Compound; Space group; Case; lab value; Theory; Remark; Result
vanadium tantalum phosphide VTaP2; #164; in the unit cell of VWP2; -; r2SCAN-L; -; calculated band-gap energy 0.00 eV
strontium gallium phosphide SrGa2P2; #194; -; -; PET-OMAD-S (machine-learned potential); -; mean atomic volume 21.8 Å3/atom
zirconium tantalum silicide ZrTaSi; #129; -; -; HSE06; doubtful; average DOS within approximately ±0.2 eV of the Fermi level 0.284 states/eV per atom
Sr2PtPd3 intermetallic; #166; (10-10) biaxial strain, ε = +1.6%; -; r2SCAN+SOC; -; mean atomic volume 20.4 Å3/atom
barium tin sulfide Ba2SnS4; #40; -; -; HISS; -; effective mass of electrons 0.48 m_0
Zr2SnS5Te; #1; -; -; r2SCAN+D3(BJ); -; mean atomic volume 25.1 Å3/atom
strontium cadmium chloride Sr2CdCl6; #162; under 1.5 GPa; -; HSE06+D3; -; lowest ω_opt(Γ) (< 0 if imaginary) -40.03 cm^-1
chalcopyrite ZnSnAs2; -; uniaxially strained by -2.4% along [001]; unstrained ZnSnAs2 (I-42d): band gap 0.7 eV (polycrystal, thermal gap from Arrhenius slope of high-temperature conductivity); GW (G0W0@HSE06); -; calculated band-gap energy 0.72 eV
In2SbAlP3As; #6; -; -; PBEsol; doubtful: the cell and its end members may not have kept one structure; energy relative to the composition-weighted average of In3AlP3As and Sb3AlP3As in their Amm2 forms 95.72 meV/atom
lithium aluminum sulfide LiAlS2; #156; -; -; HSE06; -; "calculated minimum vertical band gap 4.342 eV; reciprocal of the direction-averaged inverse hole effective mass 0.741 m_0"
MgGa2GeO6; R3; -; -; r2SCAN; -; "lowest ω_opt(Γ) (< 0 if imaginary) 173.5 cm^-1; ε∞ (isotropic average) 3.731; mean long-wavelength refractive index 1.931; refractive index difference ne − no -0.026"
Ba2TlO3Br; #129; -; -; HSE06; doubtful: it includes the strain energy of another functional's geometry; enthalpy of formation -1.95 eV atom⁻¹
calcium strontium sulfide CaSr3S4; #123; -; -; r2SCAN; -; enthalpy of formation -2.45 eV atom⁻¹
chromium arsenide CrAs2; #187; -; -; r2SCAN; -; mean atomic volume 17.1 Å3/atom
CaB2SiS6; #1; -; -; MACE-MPA-0 (machine-learned potential); -; "polycrystalline shear modulus in the Voigt-Reuss-Hill approximation 24.03 GPa; isotropic Young's modulus in the Voigt–Reuss–Hill (VRH) scheme 59.14 GPa; VRH Poisson's ratio 0.231; aggregate compressional wave velocity VP 5.218 km/s; polycrystalline transverse sound velocity 3.088 km/s; elastic Debye temperature θD 384.4 K"
indium bismuth oxide InBiO4; #65; (001) biaxial strain, ε = -0.75%; -; PBEsol; without LO-TO splitting; highest phonon wavenumber at q = 0 (without LO–TO splitting) 664 cm^-1
Al2PAs; P-4m2; -1% biaxial strain in the (110) plane; -; r2SCAN; -; "cell length a 3.941 Å; c-axis length 11.03 Å; volumetric mass density 3.100 g/cm^3; mean nearest-neighbour (NN) spacing 2.398 Å; shortest center-to-vertex distance in the Al coordination polyhedron 2.377 Å; maximum first-shell bond length around aluminum 2.433 Å"
Sr2Ca2Pb2P2BiSb; #8; -; -; CAM-B3LYP+SOC; doubtful: it relaxed to a cell whose proportions differ from the given one's by over 8%; calculated minimum vertical band gap 2.019 eV
Hf2TiN; P63/mmc; -; -; TM; -; average DOS within approximately ±0.2 eV of the Fermi level 0.863 states/eV per atom
hcp Ni; #194; +3% shear, axes [1-100] and [11-20]; -; CHGNet 0.3.0 (machine-learned potential); -; lowest ω_opt(Γ) (< 0 if imaginary) 149.3 cm^-1
RuCu intermetallic; #99; -; -; BLYP; -; calculated band-gap energy 0.00 eV
chromium copper telluride CrCuTe4; #10; (100) biaxial strain, ε∥ = +3%, ε⊥ = 0; -; r2SCAN; -; lowest ω_opt(Γ) (< 0 if imaginary) 48.37 cm^-1
AgGa3As2S2; #115; -; -; BLYP; -; "c44 32.20 GPa; VRH Poisson's ratio 0.265; aggregate compressional wave velocity VP 4.363 km/s; polycrystalline transverse sound velocity 2.469 km/s; elastic Debye temperature θD 281.4 K"
NbWRu6Si4; I4/mmm; at 4 GPa; -; PBEsol; -; ΔV/V0 -1.351 %